First-principles data

## Hf2GeP (space group No. 194)
PBEsol results
calculated band gap Eg: 0.00 eV

## Ca4BiO(BO3)3 (space group Cm)
DD-r2SCANH with spin-orbit coupling results
calculated band gap Eg: 4.91 eV

## Cs2Hg3Ge2S8 (space group No. 2)
HSE06 results
calculated band gap Eg: 2.98 eV

## K3CuW2O8 (space group No. 2)
HSE06 results
calculated band gap Eg: 4.00 eV

## Ti2ReGe2 (space group No. 127)
r2SCAN results
calculated band gap Eg: 0.00 eV

## elpasolite Cs2NaYCl6
HSE06 results
calculated band gap Eg: 6.51 eV

## RbBr2 (space group No. 12)
r2SCAN+rVV10 results
calculated band gap Eg: 2.08 eV

## stannite Cu2BeSnS4
HSE06 results
calculated band gap Eg: 1.16 eV

## xenotime-type ScAsO4
an optimally tuned hybrid with spin-orbit coupling results
calculated band gap Eg: 7.14 eV

## BaI2 (space group Pmn21)
r2SCAN+rVV10 results
calculated band gap Eg: 3.98 eV

## MgTi5As2O16 (space group No. 65)
HSE06 results
calculated band gap Eg: 3.29 eV

## Ca3NiPt2Cd3 (space group P-62m)
r2SCAN results
calculated band gap Eg: 0.00 eV

## K4BaP2 (space group No. 166)
r2SCAN results
calculated band gap Eg: 1.22 eV

## Na2Li3Hg2Bi5 (space group I4mm)
r2SCAN+rVV10 results
calculated band gap Eg: 0.00 eV

## Cs2PoSeS (space group No. 44), start: r²SCAN
GW (G₀W₀@r2SCAN) results
calculated band gap Eg: 1.66 eV

## K2PbO2 (space group No. 2)
HSE06 results
calculated band gap Eg: 2.73 eV

## BeGeN2 (space group No. 33)
r2SCAN results
calculated band gap Eg: 4.14 eV
experiment: BeGeN2 (Pmc21): band gap = 4.9 eV (powder, diffuse reflectance)

## Ga2O3 (space group No. 9)
PBEsol results
calculated band gap Eg: 2.10 eV
experiment: Ga2O3 (β): band gap = 4.6 eV (bulk sample, REELS)

## RbAu3S2 (space group P-3m1)
r2SCAN+rVV10 results
calculated band gap Eg: 1.85 eV

## RbLiO (space group No. 62)
HSE06 results
calculated band gap Eg: 3.85 eV

## RbPbCl3 (space group Cmcm)
DD-r2SCANH with spin-orbit coupling results
calculated band gap Eg: 4.58 eV

## Y4HgCl12 (space group C2/m)
r2SCAN+rVV10 results
calculated band gap Eg: 2.10 eV

## SrOsB (space group P4/nmm)
r2SCAN+rVV10 results
calculated band gap Eg: 0.00 eV

## Ag2WO4 (space group No. 1)
HSE06 results
calculated band gap Eg: 3.01 eV
experiment: Ag2WO4 (Fd-3m): band gap = 3.21 eV (powder, diffuse reflectance)

## Bi2O2(TeO3) (space group Aem2)
r2SCAN+D4 results
calculated band gap Eg: 2.59 eV
experiment: band gap = 3.21 eV

## cristobalite-type BAsO4
HSE06 results
calculated band gap Eg: 6.88 eV

## AgCa2YS4 (space group I4/mmm)
HSE06 results
calculated band gap Eg: 1.84 eV

## ZrSnSe4 (space group No. 36)
HSE06 results
calculated band gap Eg: 1.03 eV

## Mg2TeI2 (space group No. 166)
HSE06+D3 results
calculated band gap Eg: 2.35 eV

## SrSnF4 (space group No. 129)
r2SCAN results
calculated band gap Eg: 3.94 eV

## AgHS (space group R3m)
r2SCAN results
calculated band gap Eg: 1.03 eV

## Ba2NBr (space group No. 164)
DD-r2SCANH with spin-orbit coupling results
calculated band gap Eg: 2.82 eV